DFT results

Q: What does HSE06 give for the neutral point defect Va_S in NiPd3S4 [P4_2/m] (32-atom cell)?
A: The calculated maximum gap around the Fermi energy is 0.450 eV and the calculated energy gap between occupied and unoccupied states is 0.450 eV.

Q: What does PBEsol give for the point defect N_C in AlCOY [R-3m] (1 in 8)?
A: The calculated maximum gap around the Fermi energy is 0.453 eV and the calculated energy gap between occupied and unoccupied states is 0.000 eV.

Q: What does PBEsol give for the neutral point defect Va_P (next to 4 Al) in ordered Ga0.2Al0.8P0.4As0.6 [Imm2] (30-atom cell) (remark: doubtful: the moment doesn't fit the electron count, so bands are partly filled on this k-mesh)?
A: The calculated maximum gap around the Fermi energy is 0.663 eV and the calculated energy gap between occupied and unoccupied states is 0.000 eV.

Task: estimate the HSE06+SOC result for the neutral point defect Va_Br (next to 3 V) in a sheet of Br6CdV2 (27-atom cell) (remark: not the ground state).
Answer: calculated maximum gap around the Fermi energy 1.783 eV, calculated energy gap between occupied and unoccupied states 1.783 eV, M_tot per cell 19 Bohr magnetons, maximum site-projected spin moment 2.805 Bohr magnetons and maximum magnitude of the site-projected orbital moment 0.027 Bohr magnetons

Task: estimate the HSE06 result for the neutral point defect Va_O in PbHfO3 (lead hafnate) [R3m] (35-atom cell).
Answer: calculated maximum gap around the Fermi energy 1.876 eV and calculated energy gap between occupied and unoccupied states 1.721 eV
Experimentally, undoped PbHfO3 (perovskite, Pbam) has a band gap of 3.4 eV (optical measurement).

Task: estimate the PBEsol+SOC result for the point defect Ce_Ba in orthorhombic perovskite BTO (1 in 6) (remark: doubtful: the moment doesn't fit the electron count, so bands are partly filled on this k-mesh).
Answer: calculated maximum gap around the Fermi energy 1.994 eV and calculated energy gap between occupied and unoccupied states 0.000 eV
In the lab, undoped BaTiO3 (tetragonal, P4mm) shows a band gap of 3.3 eV.

Task: estimate the HSE06 result for the point defect Sn_Cd in CdTe (cadmium telluride) (1 in 16).
Answer: calculated maximum gap around the Fermi energy 1.096 eV and calculated energy gap between occupied and unoccupied states 1.096 eV
Experimentally, undoped CdTe (zincblende, F-43m) has a band gap of 1.56 eV (300 K).

Q: What does r²SCAN+D3(BJ) give for the point defect P_S (site 1 of 3) in wurtzite-stannite copper zinc germanium sulfide [Pmn2_1] (1 in 16)?
A: The calculated maximum gap around the Fermi energy is 0.842 eV and the calculated energy gap between occupied and unoccupied states is 0.000 eV.
In the lab, undoped Cu2ZnGeS4 (orthorhombic, Pmn21) shows a band gap of 2.04 eV.

Task: estimate the HSE06 result for B3 zinc oxide.
Answer: calculated maximum gap around the Fermi energy 2.381 eV and calculated energy gap between occupied and unoccupied states 2.381 eV
In experiments on it, the band gap is 3.27 eV (zinc blende).

Task: estimate the r²SCAN+D3(BJ) result for the point defect Cl_Se (site 2 of 2) in ordered Mg0.5Zn0.5Se [Pmc2_1] (1 in 16).
Answer: calculated maximum gap around the Fermi energy 2.461 eV and calculated energy gap between occupied and unoccupied states 0.000 eV

Task: estimate the r²SCAN+rVV10 result for the point defect Cd_In in chalcopyrite silver indium sulfide [I-42d] (1 in 8).
Answer: calculated maximum gap around the Fermi energy 0.824 eV and calculated energy gap between occupied and unoccupied states 0.000 eV
In experiments on undoped AgInS2 (chalcopyrite, I-42d), the band gap is 1.9 eV.

Task: estimate the HSE06 result for the point defect Ge_Al (site 1 of 2) in Al3N7Sc4 [C2/m] (1 in 9).
Answer: calculated maximum gap around the Fermi energy 1.729 eV and calculated energy gap between occupied and unoccupied states 0.000 eV

Q: What does HSE06 give for pyrochlore neodymium stannate?
A: The calculated maximum gap around the Fermi energy is 4.584 eV, the calculated energy gap between occupied and unoccupied states is 4.584 eV and the maximum site-projected spin moment is 2.885 Bohr magnetons.
In the lab, Nd2Sn2O7 (Fd-3m) shows a band gap of 3.5 eV (pyrochlore) and an ordered moment of 1.708 μB (pyrochlore, powder, for Nd, 0.06 K, quoted from earlier experiment).

Task: estimate the HISS result for the neutral point defect Ge_Si (site 5 of 10) in GeSi10Sn [P3m1] (48-atom cell).
Answer: calculated maximum gap around the Fermi energy 0.656 eV and calculated energy gap between occupied and unoccupied states 0.656 eV

Task: estimate the SCAN0 result for AlGaIn5P7 [R3m].
Answer: calculated maximum gap around the Fermi energy 2.327 eV and calculated energy gap between occupied and unoccupied states 2.327 eV

Task: estimate the HSE06 result for distorted-rutile niobium dioxide [I4_1/a].
Answer: calculated maximum gap around the Fermi energy 1.510 eV and calculated energy gap between occupied and unoccupied states 1.510 eV
In experiments on it, the band gap is 0.88 eV.

Task: estimate the PBEsol result for BaMgO8Si2Sr2 [P-3m1].
Answer: calculated maximum gap around the Fermi energy 4.929 eV and calculated energy gap between occupied and unoccupied states 4.929 eV

Q: What does HISS give for the point defect Hg_Al in Al2CoS4 [I4_1/amd] (1 in 8) (remark: not the ground state; doubtful: the moment doesn't fit the electron count, so bands are partly filled on this k-mesh)?
A: The calculated maximum gap around the Fermi energy is 1.312 eV, the calculated energy gap between occupied and unoccupied states is 0.000 eV, the M_tot per cell is 12 Bohr magnetons and the maximum site-projected spin moment is 2.613 Bohr magnetons.

Task: estimate the HSE06 result for the point defect Fe_Sn in Sr2SnO4 (strontium orthostannate) [P4_2/ncm] (1 in 4).
Answer: calculated maximum gap around the Fermi energy 1.510 eV, calculated energy gap between occupied and unoccupied states 1.510 eV, M_tot per cell 4 Bohr magnetons and maximum site-projected spin moment 3.576 Bohr magnetons
Experimentally, undoped Sr2SnO4 (Cmce) has an optical gap of 4.6 eV (roughly, at an unstated temperature, by optical absorption).

Q: What does B3LYP give for ordered In0.6Ga0.4Sb [F222]?
A: The calculated maximum gap around the Fermi energy is 0.347 eV and the calculated energy gap between occupied and unoccupied states is 0.347 eV.

Q: What does HSE06 give for the point defect Mg_Ge in GeS2 (germanium disulfide) [I-42d] (1 in 10)?
A: The calculated maximum gap around the Fermi energy is 3.002 eV, the calculated energy gap between occupied and unoccupied states is 0.032 eV, the M_tot per cell is 2 Bohr magnetons and the maximum site-projected spin moment is 0.263 Bohr magnetons.
As measured, undoped GeS2 (amorphous) has an optical gap of 3.2 eV (298 K, approximate).

Q: What does LDA give for ordered In0.5Al0.5N [Pm]?
A: The calculated maximum gap around the Fermi energy is 1.104 eV and the calculated energy gap between occupied and unoccupied states is 1.104 eV.
Measurements on In0.5Al0.5N (alloy, wurtzite, P63mc) find an optical gap of 2.56 eV (film, sputtered on sapphire, degenerate n-type 10^20-10^21 cm-3, Burstein-Moss shifted).

Task: estimate the HISS result for the neutral point defect Va_Ba in melilite-type Ba2FeGe2O7 (48-atom cell).
Answer: calculated maximum gap around the Fermi energy 1.229 eV, calculated energy gap between occupied and unoccupied states 1.065 eV, M_tot per cell 18 Bohr magnetons and maximum site-projected spin moment 4.132 Bohr magnetons

Task: estimate the SCAN+rVV10 result for a neutral In-on-Cd antisite in CdIn2Se4 [I-42m] (28-atom cell).
Answer: calculated maximum gap around the Fermi energy 1.073 eV and calculated energy gap between occupied and unoccupied states 0.000 eV
Experimentally, undoped CdIn2Se4 (α) has a band gap of 1.61 eV (83 K, indirect, unpolarized, photoconductivity).

Q: What does HSE06 give for Sb substituting for Ge in KGeH3 [Pm] (1 in 6)?
A: The calculated maximum gap around the Fermi energy is 1.967 eV, the calculated energy gap between occupied and unoccupied states is 0.936 eV, the M_tot per cell is 1 Bohr magnetons and the maximum site-projected spin moment is 0.103 Bohr magnetons.

Q: What does HSE06 give for rhombohedral perovskite LAO?
A: The calculated maximum gap around the Fermi energy is 5.514 eV and the calculated energy gap between occupied and unoccupied states is 5.514 eV.
In the lab, it shows a band gap of 5.6 eV (single crystal, optical measurement).

Q: What does HSE06 give for the point defect Te_Sb in Al5As5GaSb [P3m1] (1 in 4)?
A: The calculated maximum gap around the Fermi energy is 1.252 eV and the calculated energy gap between occupied and unoccupied states is 0.000 eV.

Task: estimate the PBEsol result for Ge substituting for As in GaAl3P2As2 [Amm2] (1 in 8).
Answer: calculated maximum gap around the Fermi energy 0.669 eV and calculated energy gap between occupied and unoccupied states 0.000 eV

Q: What does r²SCAN+D3(BJ)-ATM give for Au substituting for Zn (site 2 of 2) in Zn3Ta2O8 [C2/c] (1 in 6) (remark: doubtful)?
A: The calculated maximum gap around the Fermi energy is 1.764 eV.
In experiments on undoped Zn3Ta2O8 (C2/c), the band gap is 4.5 eV (powder, UV-Vis diffuse reflectance).

Task: estimate the HSEsol result for ordered ZnS0.8Te0.2 [I-4].
Answer: calculated maximum gap around the Fermi energy 2.824 eV and calculated energy gap between occupied and unoccupied states 2.824 eV

Q: What does r²SCAN0 give for Ge3Si [Pmc21]?
A: The calculated maximum gap around the Fermi energy is 1.461 eV and the calculated energy gap between occupied and unoccupied states is 1.461 eV.

Task: estimate the PBE0 result for the neutral point defect Al_As (site 2 of 3) in Al6As5P [Cm] (36-atom cell) (remark: doubtful: differences from other cells or methods may come from unequal k-meshes, smearings or other settings).
Answer: calculated maximum gap around the Fermi energy 1.694 eV, calculated energy gap between occupied and unoccupied states 1.694 eV, M_tot per cell 2 Bohr magnetons and maximum site-projected spin moment 0.173 Bohr magnetons